compound	space group	system	theory	remark	result	experimental value
chromium sulfide bromide	Pmmn	-	GGA-PBEsol	-	theoretical Eg 0.20 eV	optical gap = 1.34 eV (295 K, exciton resonance from polarised reflectance)
VTi2HfSi4	Pmm2	-	WC	-	density of states within about 0.2 eV of the Fermi energy 0.560 states/eV per atom	-
PdCuNa4F8	P-1	ε_biax = -1.2% in the (001) plane	GGA-PBEsol	-	total magnetic moment per atom 0.07 Bohr magnetons per atom	-
TaMo3Se8	P-6m2	+1.6% biaxial strain in the (0001) plane, other dimensions held	GGA-PBE	doubtful	density of states within about 0.4 eV of the Fermi energy 0.195 states/eV per atom	-
GaScN2	R-3m	-	r²SCAN	-	frequency of the lowest Γ-point optical mode (negative values denote imaginary frequencies) 89.43 1/cm	-
tungsten phosphide	P-6m2	-	r²SCAN	-	density of states within about 0.2 eV of the Fermi energy 0.388 states/eV per atom; Fermi velocity averaged over the Fermi surface 6.638 10⁵ m/s	-
ReMoTa2S8	Cm	ε_biax = +2.4% in the (100) plane	r2SCAN+D3(BJ)	-	d_max from S to its first coordination shell 2.484 Å; out-of-plane strain ε⊥ for the (100) orientation -1.024 %	-
ZrHf3S3Se5	P3m1	ε_biax = +1.2% in the (0001) plane	PBE+D3(BJ)	-	orientationally averaged effective hole mass (harmonic average) 0.262 m_e; strain energy 3.026 meV/atom; mean in-plane stress σ∥ (positive = tensile) 1.746 GPa	-